Q: What does PBE give for blue gold (In2Au) (-1% [110] uniaxial strain)?
A: The calculated band gap is 0.00 eV.
When unstrained In2Au (Fm-3m) is measured, the band gap is 0 eV (a metal, no gap).

Task: estimate the PBE result for Ta3Ni in Pm-3m.
Answer: calculated band gap 0.00 eV

Q: What does HSE06@PBE give for HgNa2O2 in I4/mmm?
A: The calculated band gap is 3.09 eV.

Q: What does GFN1-xTB (tight binding) give for zinc-blende BP in F-43m (+2.25% shear strain between [110] and [001])?
A: The calculated band gap is 1.99 eV.
Measurements on unstrained BP (F-43m) find a band gap of 2.0 eV (300 K).